CaAl12O19 (P63/mmc): calculated and measured properties

Density: calculated: r2SCAN 3.79 g/cm³; HSE06 3.81 g/cm³; r²SCAN0 3.87 g/cm³; r²SCAN+rVV10 3.81 g/cm³ | lab: 3.69 g/cm³ (hibonite)
Formation energy: calculated: HSE06 -3.151 eV/atom; r²SCAN+rVV10 -3.367 eV/atom; r²SCAN0 -3.386 eV/atom; r2SCAN -3.31 eV/atom | lab: -10813 kJ/mol, or -3.5022 eV/atom (formation enthalpy, 298 K); -10720 kJ/mol, or -3.473 eV/atom (formation enthalpy, 298 K, alkali borate solution calorimetry at 1063 K)